Calculated properties

GGA-PBE run on Eu2ZnGe2OS6 (space group P-42_1m, #113) (remark: in its own antiferromagnetic order) finished: magnetic moment = 0.0 μ_B/atom
rev-vdW-DF2 run on RbBi2 (space group Fd-3m, #227) finished: average volume per atom = 37 Å³ per atom
rev-vdW-DF2 run on MgFe2O4 (space group Imma, #74) (remark: without LO-TO splitting) finished: highest-frequency Γ mode without LO–TO splitting = 617 cm-1
B3LYP run on Pb3BiV3O12 (space group Cc, #9), structure relaxed at the r²SCAN level finished: theoretical E_gap = 4.1 eV
LAK run on ilmenite-type MnTiO3 finished: theoretical E_gap = 2.2 eV
RPBE run on K3SbS4 (space group Cmc2_1, #36) (remark: without LO-TO splitting) finished: highest-frequency Γ mode without LO–TO splitting = 357 cm-1; vs experiment: highest zone-centre phonon 390 cm⁻¹ (powder, Raman)
r2SCAN+rVV10 run on Ba2InSbSe5 (space group Cmc21) finished: crystal cohesive energy = 4.00 eV atom⁻¹
BLYP run on cattierite (CoS2) finished: ΔE_f = -0.3 eV atom⁻¹; vs experiment: formation enthalpy -153 kJ/mol
r2SCAN+D4 run on corundum-type Rh2O3 finished: average volume per atom = 10 Å³ per atom
GGA-PBEsol run on ZrAu2 (space group I4/mmm, #139) finished: unit cell dimension c = 8.733 angstrom; vs experiment: a = 3.544, c = 8.732 Å (MoSi2 type)
PET-OMATPES (a learned potential that was trained on r2SCAN), at its own relaxed structure and not DFT's run on rutile MnF2 (space group P42/mnm) finished: ΔE_f = -2.9 eV atom⁻¹; vs experiment: formation enthalpy -794.96 kJ/mol (298 K)
r2SCAN+D4 run on NaInO2 (space group R-3m, #166) finished: ΔE_f = -1.9 eV atom⁻¹
r2SCAN+D4 run on orthorhombic PdSe2 (remark: the highest polar mode's) finished: ω_TO(Γ) = 251 cm-1
GGA-PBEsol run on CdP4 (space group P21/c) finished: ΔE_f = -0.1 eV atom⁻¹
revPBE+D3 run on o-SiP finished: ΔE_f = -0.1 eV atom⁻¹; vs experiment: formation enthalpy -61.9 kJ/mol (298 K)
MS2 run on polydymite (Ni3S4) finished: magnetic moment = 0.0 μ_B/atom